r²SCAN+rVV10 run on CaMnSi2O6 [#148] finished: volume = 12 Å³ per atom [measured: CaMnSi2O6 (C2/c): volume = 11.48 Å³/atom (diffraction)]